Simulation summary

| formula | space group | functional | bulk elastic modulus [GPa] | experimental value |
|---|---|---|---|---|
| hcp argon | - | r2SCAN+D3(BJ) | 3 | Ar (Fm-3m): bulk modulus 2.65 GPa (low-temperature) |
| AuGdMg2 | I4/mmm | DFT (r2SCAN) | 65 | - |